Calculated properties

Formula & Space group & Case & Method & Remark & Result & expt. \\
\hline
Rh5Pt & P4/mmm & - & DFT (PBEsol) & - & e-ph resistivity at 300 K (I ∥ ab) 5.665 μΩ cm; c-axis ρ$_e$-ph at 300 K 6.505 μΩ cm; λ 0.387; mean free path of electrons at 300 K 6.797 nm & - \\
Na$_3$Fr$_2$I$_2$Cl$_3$ & Cm & - & DFT (r2SCAN) & - & static k value 6.2 & - \\
PNO$_2$Br$_6$ & C2/m & - & optB88-vdW & without LO-TO splitting & ω$_{max}$(Γ) 2114 cm-1 & - \\
W$_3$Al$_2$V & P4/mmm & - & rev-vdW-DF2 & - & V/N 15.0 Å³/atom & - \\
ferroelectric lithium metatantalate & - & under biaxial strain of +0.8% in the (10$\bar{1}$0) plane & GW (G₀W₀@PBEsol) & - & calculated smallest valence-to-conduction band gap at the same k-point 5.503 eV & unstrained LiTaO3 (R3c): smallest direct gap 4.9 eV (298 K) \\
LuSrO$_4$ & Cm & - & hybrid DFT (HSE06) & doubtful: a missing or small moment may come from starting with too little spin, or none & calculated band gap 0.00 eV & - \\
NiAs-type AlP & P63/mmc & - & DFT (PBEsol) & - & V/N 15.9 Å³/atom & - \\
Bi$_3$Mg$_2$As & C2 & - & DFT-LDA & - & ΔE$_f$ -0.12 eV per atom & - \\
SrAg2GeS4 & I222 & - & PET-OMat-S (machine-learned potential) & - & bulk elastic modulus 39 GPa & - \\
hafnium germanate (HfGeO$_4$) & I4$_1$/amd & - & DFT (PBEsol) & - & bulk elastic modulus 213 GPa & HfGeO4 (I41/a): bulk modulus 242 GPa \\
boron monoselenide (BSe) & Fmm2 & - & HSE06+BSE & - & E$_b$ (lowest direct exciton) 0.261 eV; lowest bright exciton energy 3.631 eV; refractive index at λ = 589 nm from the Bethe–Salpeter equation 2.795 & - \\
NaGeAs & R3m & - & PET-OMat-S (machine-learned potential) & - & ΔE$_f$ -0.29 eV per atom & - \\
ScY$_3$As$_3$S & Amm2 & - & DFT (r2SCAN) & - & V/N 22.9 Å³/atom & - \\
Cu & Fm-3m & - & PET-OMat-S (machine-learned potential) & - & V/N 11.8 Å³/atom & volume 11.50 Å³/atom (diffraction) \\
ZrLiKF$_6$ & P312 & - & DFT (r2SCAN) & doubtful & directionally averaged hole effective mass (harmonic mean) 7.518 m_0 & - \\
K2Pt3Se4 & Fmmm & - & vdW-DF-cx & - & ΔE$_f$ -0.61 eV per atom & - \\
SnMgBeSiP$_4$ & I$\bar{4}$ & - & DFT (r2SCAN) & - & directionally averaged hole effective mass (harmonic mean) 0.328 m_0 & - \\
InPdNiSc & F$\bar{4}$3m & - & LDA (VWN) & - & calculated band gap 0.00 eV & - \\
TlRb$_5$C$_2$O$_6$F$_2$ & Pm & - & DFT (PBEsol) & - & electron band mass 1.16 m_0 & - \\
TiHfS$_3$Se & Cm & - & r2SCAN+rVV10 & doubtful: it includes the strain energy of another functional's geometry & ΔE$_f$ -1.65 eV per atom & - \\
InZn$_2$PdSr & Imm2 & - & DFT (PBEsol) & - & lowest zone-centre optic mode frequency (negative when imaginary) 76.35 cm-1; λ 0.531; mean free path of electrons at 300 K 6.513 nm & - \\
AlZn$_3$La$_2$ & Cm & lattice parameters set to Y$_2$Zn$_3$Al values & HISS & - & calculated band gap 0.00 eV & - \\
SbO & P$\bar{3}$m1 & - & r2SCAN+D3(BJ) & without LO-TO splitting & ω$_{max}$(Γ) 358 cm-1 & - \\
AuMgSrGe$_2$ & I$\bar{4}$m2 & - & AM05 & - & density of states N(E) averaged over approximately E$_F$ ± 0.4 eV 0.233 states/eV per atom & - \\